DFT results

Ca(N3)2 (Fddd, orthorhombic) | HSE06 | lattice thermal conductivity along a at 300 K by the Boltzmann equation in HSE06 2.50 W/(m K) | lattice thermal conductivity along b at 300 K by the Boltzmann equation in HSE06 2.41 W/(m K) | lattice thermal conductivity along c at 300 K by the Boltzmann equation in HSE06 1.42 W/(m K) | free path beyond which half of the heat is carried at 300 K by the Boltzmann equation in HSE06 4.7 nm | mean lattice thermal conductivity with one isotope of each element at 300 K by the Boltzmann equation in HSE06 2.11 W/(m K) | share of the heat-carrying phonons' scattering that is by four-phonon collisions at 300 K by the Boltzmann equation in HSE06 30.2 %
Ca3AlN3 (P63/m, hexagonal) | HSE06 | lattice thermal conductivity along a at 300 K by the Boltzmann equation in HSE06 6.74 W/(m K) | lattice thermal conductivity along b at 300 K by the Boltzmann equation in HSE06 6.74 W/(m K) | lattice thermal conductivity along c at 300 K by the Boltzmann equation in HSE06 9.38 W/(m K) | free path beyond which half of the heat is carried at 300 K by the Boltzmann equation in HSE06 36.1 nm | mean lattice thermal conductivity with one isotope of each element at 300 K by the Boltzmann equation in HSE06 7.70 W/(m K) | share of the heat-carrying phonons' scattering that is by four-phonon collisions at 300 K by the Boltzmann equation in HSE06 4.5 %
Cd2Zn2Te3Se (C2) | HSE06 | lattice thermal conductivity along a at 300 K by the Boltzmann equation in HSE06 5.21 W/(m K) | lattice thermal conductivity along b at 300 K by the Boltzmann equation in HSE06 5.34 W/(m K) | lattice thermal conductivity along c at 300 K by the Boltzmann equation in HSE06 5.43 W/(m K) | free path beyond which half of the heat is carried at 300 K by the Boltzmann equation in HSE06 121.5 nm | mean lattice thermal conductivity with one isotope of each element at 300 K by the Boltzmann equation in HSE06 5.45 W/(m K) | share of the heat-carrying phonons' scattering that is by four-phonon collisions at 300 K by the Boltzmann equation in HSE06 16.0 %
In2AsP (P-4m2, tetragonal) | HSE06 | lattice thermal conductivity along a at 300 K by the Boltzmann equation in HSE06 49.05 W/(m K) | lattice thermal conductivity along b at 300 K by the Boltzmann equation in HSE06 49.05 W/(m K) | lattice thermal conductivity along c at 300 K by the Boltzmann equation in HSE06 45.87 W/(m K) | free path beyond which half of the heat is carried at 300 K by the Boltzmann equation in HSE06 1413.2 nm | mean lattice thermal conductivity with one isotope of each element at 300 K by the Boltzmann equation in HSE06 48.13 W/(m K) | share of the heat-carrying phonons' scattering that is by four-phonon collisions at 300 K by the Boltzmann equation in HSE06 27.9 %
HgAl4As4S (R3m, rhombohedral) | HSE06 | lattice thermal conductivity along a at 300 K by the Boltzmann equation in HSE06 12.75 W/(m K) | lattice thermal conductivity along b at 300 K by the Boltzmann equation in HSE06 12.75 W/(m K) | lattice thermal conductivity along c at 300 K by the Boltzmann equation in HSE06 2.25 W/(m K) | free path beyond which half of the heat is carried at 300 K by the Boltzmann equation in HSE06 38.0 nm | mean lattice thermal conductivity with one isotope of each element at 300 K by the Boltzmann equation in HSE06 9.27 W/(m K) | share of the heat-carrying phonons' scattering that is by four-phonon collisions at 300 K by the Boltzmann equation in HSE06 17.0 %
ScPO4 (Cmcm, orthorhombic) | HSE06 | lattice thermal conductivity along a at 300 K by the Boltzmann equation in HSE06 11.47 W/(m K) | lattice thermal conductivity along b at 300 K by the Boltzmann equation in HSE06 6.74 W/(m K) | lattice thermal conductivity along c at 300 K by the Boltzmann equation in HSE06 9.03 W/(m K) | free path beyond which half of the heat is carried at 300 K by the Boltzmann equation in HSE06 23.1 nm | mean lattice thermal conductivity with one isotope of each element at 300 K by the Boltzmann equation in HSE06 9.09 W/(m K) | share of the heat-carrying phonons' scattering that is by four-phonon collisions at 300 K by the Boltzmann equation in HSE06 6.4 %
BaSr3Ti4O12 (I4mm, tetragonal) | HSE06 | lattice thermal conductivity along a at 300 K by the Boltzmann equation in HSE06 4.68 W/(m K) | lattice thermal conductivity along b at 300 K by the Boltzmann equation in HSE06 4.68 W/(m K) | lattice thermal conductivity along c at 300 K by the Boltzmann equation in HSE06 2.94 W/(m K) | free path beyond which half of the heat is carried at 300 K by the Boltzmann equation in HSE06 1.9 nm | mean lattice thermal conductivity with one isotope of each element at 300 K by the Boltzmann equation in HSE06 4.11 W/(m K) | share of the heat-carrying phonons' scattering that is by four-phonon collisions at 300 K by the Boltzmann equation in HSE06 19.7 %
Cd3ZnS4 (P-43m, cubic) | HSE06 | lattice thermal conductivity along a at 300 K by the Boltzmann equation in HSE06 13.22 W/(m K) | lattice thermal conductivity along b at 300 K by the Boltzmann equation in HSE06 13.22 W/(m K) | lattice thermal conductivity along c at 300 K by the Boltzmann equation in HSE06 13.22 W/(m K) | free path beyond which half of the heat is carried at 300 K by the Boltzmann equation in HSE06 192.7 nm | mean lattice thermal conductivity with one isotope of each element at 300 K by the Boltzmann equation in HSE06 13.89 W/(m K) | share of the heat-carrying phonons' scattering that is by four-phonon collisions at 300 K by the Boltzmann equation in HSE06 24.0 %
RuGa2 (Fddd, orthorhombic) | HSE06 | lattice thermal conductivity along a at 300 K by the Boltzmann equation in HSE06 6.50 W/(m K) | lattice thermal conductivity along b at 300 K by the Boltzmann equation in HSE06 6.31 W/(m K) | lattice thermal conductivity along c at 300 K by the Boltzmann equation in HSE06 10.81 W/(m K) | free path beyond which half of the heat is carried at 300 K by the Boltzmann equation in HSE06 19.3 nm | mean lattice thermal conductivity with one isotope of each element at 300 K by the Boltzmann equation in HSE06 8.10 W/(m K) | share of the heat-carrying phonons' scattering that is by four-phonon collisions at 300 K by the Boltzmann equation in HSE06 7.1 %; vs measured: thermal conductivity = 7 W/(m K) (polycrystal, 95% dense, 295 K, laser flash)
β-TaON | HSE06 | lattice thermal conductivity along a at 300 K by the Boltzmann equation in HSE06 24.96 W/(m K) | lattice thermal conductivity along b at 300 K by the Boltzmann equation in HSE06 26.04 W/(m K) | lattice thermal conductivity along c at 300 K by the Boltzmann equation in HSE06 25.13 W/(m K) | free path beyond which half of the heat is carried at 300 K by the Boltzmann equation in HSE06 73.6 nm | mean lattice thermal conductivity with one isotope of each element at 300 K by the Boltzmann equation in HSE06 25.52 W/(m K) | share of the heat-carrying phonons' scattering that is by four-phonon collisions at 300 K by the Boltzmann equation in HSE06 2.4 %
La2SnTe (C2/c, monoclinic) | HSE06 (remark: without scattering by electrons; metallic, and in good metals electrons carry most of the heat; the lattice part leaves out scattering by electrons, so may be too high) | lattice thermal conductivity along a at 300 K by the Boltzmann equation in HSE06 13.87 W/(m K) | lattice thermal conductivity along b at 300 K by the Boltzmann equation in HSE06 12.14 W/(m K) | lattice thermal conductivity along c at 300 K by the Boltzmann equation in HSE06 13.94 W/(m K) | mean lattice thermal conductivity with one isotope of each element at 300 K by the Boltzmann equation in HSE06 13.69 W/(m K) | lattice thermal conductivity in its best direction at 300 K by the Boltzmann equation in HSE06 14.04 W/(m K)
Ga3AlO6 (R-3, rhombohedral) | HSE06 | lattice thermal conductivity along a at 300 K by the Boltzmann equation in HSE06 11.06 W/(m K) | lattice thermal conductivity along b at 300 K by the Boltzmann equation in HSE06 11.06 W/(m K) | lattice thermal conductivity along c at 300 K by the Boltzmann equation in HSE06 14.15 W/(m K) | free path beyond which half of the heat is carried at 300 K by the Boltzmann equation in HSE06 80.9 nm | mean lattice thermal conductivity with one isotope of each element at 300 K by the Boltzmann equation in HSE06 12.16 W/(m K) | share of the heat-carrying phonons' scattering that is by four-phonon collisions at 300 K by the Boltzmann equation in HSE06 4.7 %
ScInO3 (R-3) | HSE06 | lattice thermal conductivity along a at 300 K by the Boltzmann equation in HSE06 11.08 W/(m K) | lattice thermal conductivity along b at 300 K by the Boltzmann equation in HSE06 11.08 W/(m K) | lattice thermal conductivity along c at 300 K by the Boltzmann equation in HSE06 10.74 W/(m K) | free path beyond which half of the heat is carried at 300 K by the Boltzmann equation in HSE06 91.9 nm | mean lattice thermal conductivity with one isotope of each element at 300 K by the Boltzmann equation in HSE06 10.97 W/(m K) | share of the heat-carrying phonons' scattering that is by four-phonon collisions at 300 K by the Boltzmann equation in HSE06 3.7 %
Y2NS (R-3m) | HSE06 (remark: without scattering by electrons; metallic, and in good metals electrons carry most of the heat; the lattice part leaves out scattering by electrons, so may be too high) | lattice thermal conductivity along a at 300 K by the Boltzmann equation in HSE06 17.49 W/(m K) | lattice thermal conductivity along b at 300 K by the Boltzmann equation in HSE06 17.49 W/(m K) | lattice thermal conductivity along c at 300 K by the Boltzmann equation in HSE06 17.43 W/(m K) | mean lattice thermal conductivity with one isotope of each element at 300 K by the Boltzmann equation in HSE06 17.55 W/(m K) | lattice thermal conductivity in its best direction at 300 K by the Boltzmann equation in HSE06 17.49 W/(m K)
Zn2GeSiN4 (Pmn21, orthorhombic) | HSE06 | lattice thermal conductivity along a at 300 K by the Boltzmann equation in HSE06 61.07 W/(m K) | lattice thermal conductivity along b at 300 K by the Boltzmann equation in HSE06 50.62 W/(m K) | lattice thermal conductivity along c at 300 K by the Boltzmann equation in HSE06 63.60 W/(m K) | free path beyond which half of the heat is carried at 300 K by the Boltzmann equation in HSE06 525.5 nm | mean lattice thermal conductivity with one isotope of each element at 300 K by the Boltzmann equation in HSE06 63.38 W/(m K) | share of the heat-carrying phonons' scattering that is by four-phonon collisions at 300 K by the Boltzmann equation in HSE06 3.2 %
beta-NaFeO2-type MgSiN2 | HSE06 | lattice thermal conductivity along a at 300 K by the Boltzmann equation in HSE06 53.47 W/(m K) | lattice thermal conductivity along b at 300 K by the Boltzmann equation in HSE06 61.01 W/(m K) | lattice thermal conductivity along c at 300 K by the Boltzmann equation in HSE06 60.48 W/(m K) | free path beyond which half of the heat is carried at 300 K by the Boltzmann equation in HSE06 216.7 nm | mean lattice thermal conductivity with one isotope of each element at 300 K by the Boltzmann equation in HSE06 61.05 W/(m K) | share of the heat-carrying phonons' scattering that is by four-phonon collisions at 300 K by the Boltzmann equation in HSE06 2.4 %; vs measured: thermal conductivity = 23 W/(m K) (ceramic, 300 K), thermal conductivity = 23 W/(m K) (polycrystal, 300 K)